Compound  Symmetry  Case  Method  Result  expt.
Ruddlesden–Popper Sr3Ti2O7  I4/mmm  on the r2SCAN structure  r2SCAN's gap plus its shift to 300 K, by r2SCAN's harmonic phonons, and in part a learned potential's expansion of a structure that it relaxed and DFT didn't  calculated VBM–CBM gap 1.90 eV  band gap 3.2 eV (layered perovskite)
Tl  P63/mmc  -  optB86b-vdW  sound velocity, longitudinal 1.93 km/s; shear wave velocity 0.784 km/s; Debye temperature θD 83.4 K  longitudinal speed of sound 1630 m/s (hcp), transverse speed of sound 480 m/s, Debye temperature 78.5 K (compiled low-temperature limit)
diamond cubic Si  Fd-3m  -  AM05  sound velocity, longitudinal 8.69 km/s; shear wave velocity 5.18 km/s; Debye temperature θD 625 K  longitudinal speed of sound 8430 m/s, transverse speed of sound 5.35 km/s (298 K, isotropic average from elastic moduli), Debye temperature 645 K (compiled low-temperature limit)
KCN  Pmmn  -  vdW-DF3-opt2  calculated direct band gap 5.29 eV  -